## ZrPd2Sb (zirconium palladium antimonide) [P63/mmc, No. 194]
PBEsol results
density of states N(E) averaged over approximately EF ± 0.2 eV: 0.628 states/eV per atom
isotropic shear modulus μ (Hill approximation): 43.95 GPa
aggregate Young's modulus Y (VRH): 120.5 GPa
second-order elastic constant C11: 229.9 GPa
second-order elastic constant C12: 160.0 GPa
second-order elastic constant C13: 107.4 GPa

## IrCo [I41/amd]
LDA results
density of states N(E) averaged over approximately EF ± 0.2 eV: 1.314 states/eV per atom
average Fermi velocity: 3.620 10⁵ m/s
spin polarization near the Fermi level: -19.14 %
max. atomic spin moment ms: 0.589 μ_B

## Al2S3 (aluminum sulfide) [C2/c, No. 15]
r²SCAN results
average distance from the S site to its 4 nearest neighbors: 2.422 Å

## orthorhombic CuGeO3 [Pmma], +3% shear strain between [001] and [100]
r2SCAN+D3(BJ) results
mean distance to the closest neighbouring atom: 1.792 Å
smallest first-neighbour distance of copper: 1.933 Å
maximum first-shell bond length around copper: 1.940 Å

## gamma-glycine (C2H5NO2) [P31, No. 144], at 4 GPa
MACE-MPA-0+D3(BJ) (machine-learned potential) results
volume per atom: 7.3 A^3/atom
expt.: C2H5NO2 (P32) at ambient pressure: volume 7.79 Å³/atom (173 K, diffraction)

## ZrMoCN [R3m, No. 160], at 6 GPa
WC results
density of states N(E) averaged over approximately EF ± 0.2 eV: 0.370 states/eV per atom
average Fermi velocity: 5.041 10⁵ m/s

## intermetallic Fe3Al [Fm-3m, No. 225]
LDA results
total magnetic moment per atom: 1.27 Bohr magnetons per atom
expt.: saturation moment per atom 1.3 μB

## Rb2PdH6 (rubidium palladium hydride) [Fm-3m, No. 225], -0.5% biaxial strain in the (001) plane
HSE06 results
remark: doubtful
electron band mass: 0.68 m_e

## Sn2MnSe3S3 [Cm, No. 8], +1.5% biaxial strain in the (001) plane, other dimensions held
HISS results
total magnetic moment per atom: 0.33 Bohr magnetons per atom

## TaNbSe8 [P422]
LDA results
density of states N(E) averaged over approximately EF ± 0.2 eV: 0.257 states/eV per atom

## intermetallic BaNiGa2 [Cmcm, No. 63]
PBEsol results
volume per atom: 21.2 A^3/atom

## BAl2P2As [P3m1]
PET-MAD-S 1.6 (machine-learned potential) results
K0: 92 GPa

## ordered In0.4Ga0.6P0.8Sb0.2 [Cm, No. 8]
PET-OMat-S (machine-learned potential) results
volume per atom: 24.6 A^3/atom

## CaSn2S3 [I4/mmm]
PBEsol results
ΔHf: -1.03 eV/atom

## ZnInPTe [R3m, No. 160]
PBEsol+D3 results
remark: doubtful: it includes the strain energy of another functional's geometry
ΔHf: -0.30 eV/atom

## TiTa2NiSi4 (titanium tantalum nickel silicide) [Pmm2, No. 25], at 6 GPa
PBEsol results
maximum first-shell bond length around titanium: 2.843 Å
relative volume change: -3.540 %

## CsK5P2 [P3m1]
r²SCAN results
lowest zone-centre optic mode frequency (negative when imaginary): 44.92 cm^-1

## Zn4InPbSi2As8 [Amm2, No. 38], +2% uniaxial strain along [010], other dimensions held
LDA results
calculated electronic band gap: 0.00 eV

## C6H8N2O2 [P21/c, No. 14], at 2 GPa
r2SCAN+D3(BJ) results
volume per atom: 7.6 A^3/atom
expt.: C6H8N2O2 (P21/c) at ambient pressure: volume 8.64 Å³/atom (173 K, diffraction)

## RuFeP2 (ruthenium iron phosphide) [P21/m, No. 11]
r2SCAN-L results
total magnetic moment per atom: 0.09 Bohr magnetons per atom

## C14H14Cl2HgN2O [P-1, No. 2], at 3 GPa
r²SCAN results
hole effective mass (harmonic mean over directions): 3.567 m_e

## NbMoB2 (niobium molybdenum boride) [Amm2, No. 38], on the lattice of CrMoB2
mBEEF results
density of states N(E) averaged over approximately EF ± 0.2 eV: 0.320 states/eV per atom
average Fermi velocity: 6.574 10⁵ m/s

## CsRbK2Sr4Bi4 [I4mm], -0.8% biaxial strain in the (001) plane
HSE06 results
calculated electronic band gap: 1.16 eV

## eta-Mn3N2 [I4/mmm], no spin
PBEsol results
density of states N(E) averaged over approximately EF ± 0.4 eV: 1.599 states/eV per atom
energy relative to the FM-initialized state: 169.2 meV per Mn atom

## Ba2Mg6GaSi2 (barium magnesium gallium silicide) [Cm, No. 8]
SevenNet-l3i5 (machine-learned potential) results
remark: without LO-TO splitting
highest optical phonon frequency at Γ: 251 cm^-1

## intermetallic Ti3Cu4 [I4/mmm, No. 139], -1.5% uniaxial strain along [110]
PBEsol results
total magnetic moment per atom: 0.05 Bohr magnetons per atom

## Mn4FeNi3 [Pmmm]
PBEsol+DMFT results
largest persistent d-electron local moment in the paramagnet: 3.484 μ_B
max. d-shell μ_inst: 3.647 μ_B

## CdSn4Se5 (cadmium tin selenide) [I4/m, No. 87], +1.5% biaxial strain in the (001) plane, other dimensions held
HSE06 results
calculated electronic band gap: 0.28 eV

## Ti2Nb3MoC4 (titanium niobium molybdenum carbide) [P3m1, No. 156]
PBEsol results
density of states N(E) averaged over approximately EF ± 0.2 eV: 0.742 states/eV per atom

## In6N4PAs [P3m1], -2% biaxial strain in the (0001) plane
PET-OMAD-S (machine-learned potential) results
energy relative to the unstrained structure: 7.589 meV per atom
mean in-plane normal stress in the tension-positive convention: -3.283 GPa

## Pb2ZnGe2O7 [P-421m, No. 113], at 9 GPa
DD-RSH-CAM results
threshold energy for strong absorption (10 per micrometer): 5.705 eV
reflectance at 589 nm: 10.54 %
refractive index n (λ = 589 nm): 1.961
imaginary refractive index (589 nm): 0.000
refractive index n (λ = 193 nm): 2.700
imaginary refractive index (193 nm): 0.712

## MoSi4C5 [R3m, No. 160], +1% biaxial strain in the (0001) plane
MACE-MPA-0 (machine-learned potential) results
energy relative to the unstrained structure: 2.926 meV per atom
mean in-plane normal stress in the tension-positive convention: 4.244 GPa